{"compound": "SnTa3P6O24", "space_group": "#146", "method": "HSE06", "magnitude of the largest Ta magnetic moment within atomic spheres [μ_B]": 0.39}
{"compound": "Cr5O12", "space_group": "#60", "method": "HSE06", "magnitude of the largest Cr magnetic moment within atomic spheres [μ_B]": 2.38}
{"compound": "Ni2MgCuBa2F14", "space_group": "#2", "method": "HSE06", "magnitude of the largest Ni magnetic moment within atomic spheres [μ_B]": 1.72, "magnitude of the largest Cu magnetic moment within atomic spheres [μ_B]": 1.28, "magnitude of the largest F magnetic moment within atomic spheres [μ_B]": 0.12}
{"compound": "MnN2H6I2", "space_group": "#12", "method": "HSE06", "magnitude of the largest Mn magnetic moment within atomic spheres [μ_B]": 4.21}
{"compound": "Ag2SrAsS4", "space_group": "#23", "method": "HSE06", "magnitude of the largest S magnetic moment within atomic spheres [μ_B]": 0.14}
{"compound": "Cr4Cu3O12", "space_group": "#204", "method": "HSE06", "magnitude of the largest Cr magnetic moment within atomic spheres [μ_B]": 1.91, "magnitude of the largest O magnetic moment within atomic spheres [μ_B]": 0.13}
{"compound": "LaCuZnFeO6", "space_group": "Pc", "method": "HSE06", "magnitude of the largest Fe magnetic moment within atomic spheres [μ_B]": 3.24}
{"compound": "BaCuSe2O6", "space_group": "#15", "method": "HSE06", "magnitude of the largest Cu magnetic moment within atomic spheres [μ_B]": 0.73}
{"compound": "LiCuMnCl4", "space_group": "Imma", "method": "HSE06", "magnitude of the largest Mn magnetic moment within atomic spheres [μ_B]": 4.48}
{"compound": "KFrN4", "space_group": "#141", "method": "HSE06", "magnitude of the largest N magnetic moment within atomic spheres [μ_B]": 0.15}
{"compound": "NbAg2F8", "space_group": "#12", "method": "HSE06", "magnitude of the largest Ag magnetic moment within atomic spheres [μ_B]": 0.32, "magnitude of the largest F magnetic moment within atomic spheres [μ_B]": 0.16}
{"compound": "NiSrP2O7", "space_group": "#14", "method": "HSE06", "magnitude of the largest Ni magnetic moment within atomic spheres [μ_B]": 1.72}
{"compound": "VBe2BaF8", "space_group": "#148", "method": "HSE06", "magnitude of the largest V magnetic moment within atomic spheres [μ_B]": 2.31}
{"compound": "Li2YbSnO4", "space_group": "Imm2", "method": "HSE06", "magnitude of the largest Yb magnetic moment within atomic spheres [μ_B]": 0.55}
{"compound": "AgV(SO4)2", "space_group": "R-3", "method": "HSE06", "magnitude of the largest V magnetic moment within atomic spheres [μ_B]": 1.58}
{"compound": "cobalt(II) arsenate (Co3(AsO4)2)", "space_group": "#14", "method": "HSE06", "magnitude of the largest Co magnetic moment within atomic spheres [μ_B]": 2.63}
{"compound": "Ce2Fr5F12", "space_group": "#12", "method": "HSE06", "magnitude of the largest Ce magnetic moment within atomic spheres [μ_B]": 0.48}
{"compound": "FeTlTeO6", "space_group": "#163", "method": "HSE06", "magnitude of the largest Fe magnetic moment within atomic spheres [μ_B]": 4.05}
{"compound": "Fe2Sr3O5", "space_group": "#65", "method": "HSE06", "magnitude of the largest Fe magnetic moment within atomic spheres [μ_B]": 3.41, "expt.": "Fe2Sr3O5 (Immm): ordered moment 2.76 μB (for Fe, at 1.4 K, by neutron diffraction, on a powder)"}
{"compound": "ferric titanate (Fe2TiO5)", "space_group": "#36", "method": "HSE06", "magnitude of the largest Fe magnetic moment within atomic spheres [μ_B]": 3.93}
{"compound": "CuO", "space_group": "P42/mmc", "method": "HSE06", "magnitude of the largest Cu magnetic moment within atomic spheres [μ_B]": 0.71, "expt.": "CuO (phase not stated): ordered moment 0.68 μB (for Cu, very low temperature)"}
{"compound": "CsTlFe2I8", "space_group": "P-3", "method": "HSE06", "magnitude of the largest Fe magnetic moment within atomic spheres [μ_B]": 3.87, "magnitude of the largest I magnetic moment within atomic spheres [μ_B]": 0.13}
{"compound": "C7H12ClCuN5O6", "space_group": "#2", "method": "HSE06", "magnitude of the largest Cu magnetic moment within atomic spheres [μ_B]": 0.71}
{"compound": "CrSrCs2Cl6", "space_group": "#139", "method": "HSE06", "magnitude of the largest Cr magnetic moment within atomic spheres [μ_B]": 3.46}
{"compound": "RhTl2Rb2O6", "space_group": "#12", "method": "HSE06", "magnitude of the largest Rh magnetic moment within atomic spheres [μ_B]": 0.62}
{"compound": "FeGdTeO6", "space_group": "#163", "method": "HSE06", "magnitude of the largest Gd magnetic moment within atomic spheres [μ_B]": 6.89, "magnitude of the largest Fe magnetic moment within atomic spheres [μ_B]": 4.06}
{"compound": "CuRa2PoO6", "space_group": "#139", "method": "HSE06", "magnitude of the largest Cu magnetic moment within atomic spheres [μ_B]": 0.72}
{"compound": "cobalt hydroxyarsenate (Co2(AsO4)(OH))", "space_group": "#58", "method": "HSE06", "magnitude of the largest Co magnetic moment within atomic spheres [μ_B]": 2.63}
{"compound": "V3O5F", "space_group": "Pmn21", "method": "HSE06", "magnitude of the largest V magnetic moment within atomic spheres [μ_B]": 1.44}
{"compound": "AgSrF5", "space_group": "#15", "method": "HSE06", "magnitude of the largest Ag magnetic moment within atomic spheres [μ_B]": 0.98, "magnitude of the largest F magnetic moment within atomic spheres [μ_B]": 0.16}
{"compound": "UMgTlCl6", "space_group": "#163", "method": "HSE06", "magnitude of the largest U magnetic moment within atomic spheres [μ_B]": 2.72}
{"compound": "Cu2BiF6", "space_group": "#12", "method": "HSE06", "magnitude of the largest Cu magnetic moment within atomic spheres [μ_B]": 0.44}